When Ca1 F6 Hg1 Na2 (R3) is calculated with HSE06, the calculated least direct gap is 5.24 eV, the calculated band gap with spin-orbit coupling is 5.00 eV and the calculated least direct gap with spin-orbit coupling is 5.11 eV. When La1 O9 Sb3 (Cmcm) is calculated with HSE06, the calculated least direct gap is 3.51 eV, the calculated band gap with spin-orbit coupling is 3.52 eV and the calculated least direct gap with spin-orbit coupling is 3.52 eV. When Hf1 Se3 Sn1 (Pnma) is calculated with HSE06, the calculated least direct gap is 1.35 eV, the calculated band gap with spin-orbit coupling is 1.31 eV and the calculated least direct gap with spin-orbit coupling is 1.33 eV. When AlN (R3m) is calculated with GW (G0W0@r2SCAN), the calculated least direct gap is 6.31 eV, the quasiparticle weight at valence top is 0.80 and the quasiparticle weight at conduction bottom is 0.84. When AlN (F-43m) is measured, the smallest direct gap is 5.93 eV (film, spectroscopic ellipsometry). When Eu1 Mg1 Rb2 Sb2 (P4̄m2) is calculated with HSE06, the calculated least direct gap is 1.54 eV. We ran HSE06 on NaClO4·2H2O (P-1) and found that its calculated least direct gap is 7.67 eV and its calculated band gap with spin-orbit coupling is 7.57 eV. We ran HSE06 on C9H6IN (P21/c) and found that its calculated least direct gap is 3.19 eV, its calculated band gap with spin-orbit coupling is 3.15 eV and its calculated least direct gap with spin-orbit coupling is 3.15 eV. When Ba3 N4 O9 Si6 (P3) is calculated with HSE06, the calculated least direct gap is 6.33 eV and the calculated band gap with spin-orbit coupling is 6.05 eV. We ran HSE06 on NdPaO4 (R-3m) (remark: 4f levels left out) and found that its calculated least direct gap is 5.12 eV, its calculated band gap with spin-orbit coupling is 4.75 eV and its calculated least direct gap with spin-orbit coupling is 4.85 eV. We ran HSE06 on Cl8 Cu2 Sn1 Tl1 (P1̄) and found that its calculated least direct gap is 1.05 eV and its calculated band gap with spin-orbit coupling is 1.02 eV. We ran r2SCAN+rVV10 on Be2 Cl8 Np1 Rb1 (R3̄) and found that its calculated least direct gap is 1.94 eV and its calculated band gap with spin-orbit coupling is 1.89 eV. We ran HSE06 on H3 Nd1 O9 S2 (P2₁/c) (remark: 4f levels left out) and found that its calculated least direct gap is 7.60 eV. We ran HSE06 on K2AuInCl6 (P1) and found that its calculated least direct gap is 4.21 eV, its calculated band gap with spin-orbit coupling is 3.84 eV and its calculated least direct gap with spin-orbit coupling is 4.05 eV. We ran HSE06 on As2 Co1 Hf1 Y1 (P6₃mc) and found that its calculated least direct gap is 0.28 eV, its calculated band gap with spin-orbit coupling is 0.24 eV and its calculated least direct gap with spin-orbit coupling is 0.28 eV. When Am1 K4 O4 (C2/m) is calculated with HSE06, the calculated least direct gap is 1.47 eV. When K2 O3 Sn2 (I2₁3) is calculated with GW (G0W0@r2SCAN), the calculated least direct gap is 2.66 eV, the quasiparticle weight at valence top is 0.78, the quasiparticle weight at conduction bottom is 0.80, the calculated band gap with spin-orbit coupling is 2.50 eV and the calculated least direct gap with spin-orbit coupling is 2.53 eV. When Na4FeRhO6 (C2) is calculated with HSE06, the calculated least direct gap is 1.22 eV. When Br2 Ce1 Cl1 (Cmcm) is calculated with HSE06, the calculated least direct gap is 4.23 eV. We ran HSE06 on SrAs₃ (strontium triarsenide) (C2/m) and found that its calculated least direct gap is 0.60 eV, its calculated band gap with spin-orbit coupling is 0.39 eV and its calculated least direct gap with spin-orbit coupling is 0.59 eV. We ran HSE06 on CaAg2SnF8 (P2/m) and found that its calculated least direct gap is 3.23 eV, its calculated band gap with spin-orbit coupling is 3.18 eV and its calculated least direct gap with spin-orbit coupling is 3.18 eV. When Al1 Cu1 S1 Se1 (Cc) is calculated with HSE06, the calculated least direct gap is 2.69 eV and the calculated band gap with spin-orbit coupling is 2.68 eV. We ran HSE06 on Gd3 O7 Os1 (Amm2) and found that its calculated least direct gap is 2.51 eV. When CrO₃ (chromium trioxide) (Pmc2₁) is calculated with HSE06, the calculated least direct gap is 3.14 eV and the calculated band gap with spin-orbit coupling is 2.96 eV. In the lab, CrO3 (Ama2) shows an optical gap of 2.0 eV and an optical gap of 2.0 eV (crystalline). When C₆H₄F₂ (difluorobenzene) (P2₁/c) is calculated with HSE06, the calculated least direct gap is 5.46 eV and the calculated band gap with spin-orbit coupling is 5.46 eV. We ran GW (G0W0@r2SCAN) on Sr₃Y(BO₃)₃ (BOYS) (R3̄) and found that its calculated least direct gap is 7.60 eV, its quasiparticle weight at valence top is 0.79, its quasiparticle weight at conduction bottom is 0.86, its calculated band gap with spin-orbit coupling is 7.58 eV and its calculated least direct gap with spin-orbit coupling is 7.59 eV. When Br1 Cl1 Cs2 F8 (Immm) is calculated with r2SCAN, the calculated least direct gap is 3.85 eV. When C₁₂H₁₀ClFN₂O₂ (P1̄) is calculated with HSE06, the calculated least direct gap is 3.92 eV and the calculated band gap with spin-orbit coupling is 3.84 eV. We ran HSE06 on Li₂Mg[B₆O₇(OH)₆]₂·2H₂O (P1̄) and found that its calculated least direct gap is 8.01 eV and its calculated band gap with spin-orbit coupling is 7.96 eV. We ran HSE06 on Ba1 Eu1 Mn1 S3 (Cmcm) and found that its calculated least direct gap is 1.01 eV. When F1 O3 Se1 Tm1 (P2₁/c) is calculated with HSE06 (remark: 4f levels left out), the calculated least direct gap is 6.05 eV. We ran HSE06 on C₁₂H₁₂N₂S₂ (P2₁/c) and found that its calculated least direct gap is 3.86 eV and its calculated band gap with spin-orbit coupling is 3.68 eV. We ran HSE06 on Br8 H2 K1 Re1 (P1̄) and found that its calculated least direct gap is 0.66 eV.